{"formula": "GaScIn2N4", "sg": "Cm", "xc": "GW (G0W0@PBEsol)", "calculated smallest direct gap [eV]": 2.165}
{"formula": "lanthanum scandate (LaScO₃)", "sg": "P3m1, no. 156", "xc": "SevenNet-l3i5 (machine-learned potential)", "elastic constant C11 [GPa]": 162.5, "elastic constant C12 [GPa]": 129.5, "elastic constant C13 [GPa]": 56.53, "elastic constant C33 [GPa]": 100.4, "elastic constant C44 [GPa]": 48.14}
{"formula": "Hf₃ZrO₈", "sg": "Pmm2, no. 25", "xc": "HSE06@PBE", "calculated smallest direct gap [eV]": 6.496}
{"formula": "Zr6AlSiC4", "sg": "P-6m2", "xc": "PET-OMat-S (machine-learned potential)", "bulk modulus [GPa]": 150}
{"formula": "YIn₂N₃", "sg": "P3̄m1, no. 164", "xc": "WC", "lowest optical phonon at the zone centre (negative if imaginary) [cm⁻¹]": 102.3}
{"formula": "Ba₂ZrTiO₆", "sg": "P4/mmm, no. 123", "case": "under biaxial strain of -1.2% in the (001) plane", "xc": "PBEsol", "strain normal to the (001) plane [%]": 0.751}
{"formula": "GeSi₉", "sg": "Cm, no. 8", "xc": "LAK", "hole mass (harmonic mean over directions) [m_e]": 0.227}
{"formula": "α-lithium nitride", "case": "under biaxial strain of -1% in the (0001) plane", "expt.": "unstrained Li3N (P6/mmm): static permittivity 6 (along c, infrared reflectivity)", "xc": "PBEsol", "static permittivity": 10.8}
{"formula": "CuCo₂MnGe₂", "sg": "P3̄m1, no. 164", "case": "[11̄00]–[0001] shear strain: +6.75%", "xc": "PBEsol", "mean distance to the nearest neighbour [Å]": 2.394, "shortest distance from Co to its first shell of neighbours [Å]": 2.319, "longest distance from Co to its first shell of neighbours [Å]": 2.730}
{"formula": "rutile magnesium fluoride", "case": "under biaxial strain of +0.8% in the (001) plane", "expt.": "unstrained MgF2 (P42/mnm): volume 10.87 Å³/atom (diffraction)", "xc": "PBE", "volume [Å³/atom]": 11.4}
{"formula": "nisbite (nickel diantimonide)", "case": "under biaxial strain of -0.8% in the (010) plane", "xc": "PBEsol", "lowest optical phonon at the zone centre (negative if imaginary) [cm⁻¹]": 89.19}
{"formula": "MoNb₂CN₂", "sg": "P6̄m2, no. 187", "xc": "MACE-MPA-0 (machine-learned potential)", "bulk modulus [GPa]": 325}
{"formula": "WS3", "sg": "P6/mmm", "case": "at 6 GPa", "xc": "PBEsol", "change in volume [%]": -6.809}
{"formula": "Hf₃SnO₈", "sg": "P4̄m2, no. 115", "case": "pressure: 6 GPa", "xc": "r²SCAN", "hole mass (harmonic mean over directions) [m_e]": 1.544}
{"formula": "ilmenite NiTiO3", "sg": "R-3", "case": "+2.4% biaxial strain in the (0001) plane, other dimensions held", "xc": "PBE", "mean distance to the nearest neighbour [Å]": 1.944, "shortest distance from O to its first shell of neighbours [Å]": 1.903, "longest distance from O to its first shell of neighbours [Å]": 2.152}
{"formula": "ScInGa₂O₆", "sg": "P3̄m1, no. 164", "case": "under biaxial strain of -2% in the (101̄0) plane", "xc": "PBEsol", "remark": "without LO-TO splitting", "top optical phonon [cm-1]": 698}
{"formula": "NbFeBi", "sg": "F-43m", "case": "on the lattice of NbFeSb", "xc": "PET-OMat-S (machine-learned potential)", "longitudinal speed of sound in a polycrystal [km/s]": 5.187, "transverse speed of sound in a polycrystal [km/s]": 2.609, "elastic Debye temperature [K]": 334.6}
{"formula": "Mg₆ZnO₇", "sg": "R3̄m, no. 166", "xc": "PBE", "hole mass (harmonic mean over directions) [m_e]": 1.508}
{"formula": "HfWO₅", "sg": "Pm, no. 6", "case": "under biaxial strain of +1.5% in the (100) plane", "xc": "PBEsol", "longest distance from W to its first shell of neighbours [Å]": 2.054, "strain normal to the (100) plane [%]": -0.809}
{"formula": "Ag₂Cu₃InSn₂", "sg": "Pm, no. 6", "case": "under biaxial strain of +1% in the (100) plane", "xc": "r²SCAN", "lattice constant a [Å]": 5.309, "lattice constant b [Å]": 4.234, "lattice constant c [Å]": 6.529, "density [g/cm³]": 8.663, "mean distance to the nearest neighbour [Å]": 2.651, "shortest distance from Cu to its first shell of neighbours [Å]": 2.507}
{"formula": "Ta₂S₅", "sg": "C2/m, no. 12", "case": "pressure: 1 GPa", "xc": "PBEsol", "longest distance from Ta to its first shell of neighbours [Å]": 2.732, "change in volume [%]": -2.463}
{"formula": "VPdGe", "sg": "P4/nmm, no. 129", "xc": "r²SCAN", "lattice constant a [Å]": 3.669, "lattice constant c [Å]": 6.619, "density [g/cm³]": 8.570, "mean distance to the nearest neighbour [Å]": 2.585}
{"formula": "In3GaO6", "sg": "R3", "case": "+2% biaxial strain in the (0001) plane", "xc": "MACE-MPA-0 (machine-learned potential)", "energy relative to the unstrained cell [meV/atom]": 9.509, "mean in-plane stress, positive in tension [GPa]": 6.095}
{"formula": "Ru₄N", "sg": "Pm3̄m, no. 221", "case": "using the Fe₄N cell parameters", "xc": "PBEsol", "remark": "without LO-TO splitting", "top optical phonon [cm-1]": 776}
{"formula": "In₂NAs", "sg": "R3m, no. 160", "case": "under biaxial strain of -0.8% in the (0001) plane", "xc": "PBE", "calculated band gap [eV]": 0.00}
{"formula": "GaAlP2", "sg": "P-4m2", "xc": "LDA", "volume [Å³/atom]": 19.9}
{"formula": "V₉CoB₆", "sg": "I4/m, no. 87", "xc": "PBE", "volume [Å³/atom]": 10.1}
{"formula": "bismuth antimonate (BiSbO₄)", "sg": "Cmmm, no. 65", "case": "pressure: 12 GPa", "expt.": "BiSbO4 (C2/c) at ambient pressure: volume 12.86 Å³/atom (293 K, diffraction)", "xc": "PBEsol", "volume [Å³/atom]": 13.4}
{"formula": "Cu₂TlSe₂O₁₀", "sg": "C2/m, no. 12", "case": "under biaxial strain of -1.5% in the (001) plane", "xc": "PBEsol", "remark": "doubtful", "net moment [μB/atom]": 0.07}
{"formula": "alpha-tin monoselenide", "sg": "Pnma, no. 62", "case": "uniaxial strain ∥ [100]: +1.5%, transverse dimensions constant", "xc": "LAK", "remark": "doubtful: the k-points may have missed a band edge, or a crossing of bands", "mean electron mass [m_e]": 0.23}
{"formula": "Hf2ZrTiN4", "sg": "Cmmm", "xc": "PBEsol", "volume [Å³/atom]": 11.0}
{"formula": "GaAlS₃", "sg": "Cm, no. 8", "xc": "PBE", "mean electron mass [m_e]": 0.19}